Computed values

Compound; Space group; System; Theory; Average volume per atom [A^3/atom]; experimental value
CsCl-type ZnTi; -; -; DFT-LDA; 14.3; -
WZ InP; -; -; DFT (PBEsol); 25.3; InP (F-43m): volume = 25.41 Å³/atom (diffraction)
ZnIn2S4; P63mc; -2% uniaxial strain along [1-100]; PBE+D3(BJ); 22.5; unstrained ZnIn2S4 (P63mc): volume = 22.63 Å³/atom (diffraction)
tetragonal LaMnAsO; P4/nmm; pressure: 4 GPa; DFT (PBEsol); 17.1; -
monoclinic Ba₃Ti₄V₂O₁₅; C2; -; PBE+U; 13.2; -
rock-salt YSe; Fm-3m; -1.2% isotropic strain within the (001) plane; r²SCAN+SOC; 23.4; unstrained YSe (Fm-3m): volume = 23.19 Å³/atom (diffraction)
trigonal Ti₂NbN₃; P-3m1; -; SevenNet-0 (machine-learned potential); 10.1; -
monoclinic Nb₃WIr₄Si₄; Pm; -; MACE-MPA-0 (machine-learned potential); 14.7; -
rhombohedral Ru₂Nb₃N₅; R-3m; -; r2SCAN meta-GGA; 10.3; -
GeTiO4; Cmmm; -; DFT (PBEsol); 9.9; -
orthorhombic In₄TeSeS₂; Fmm2; -; MACE-MPA-0 (machine-learned potential); 30.0; -
cubic AgHg; P2₁3; -; DFT (PBE); 21.1; -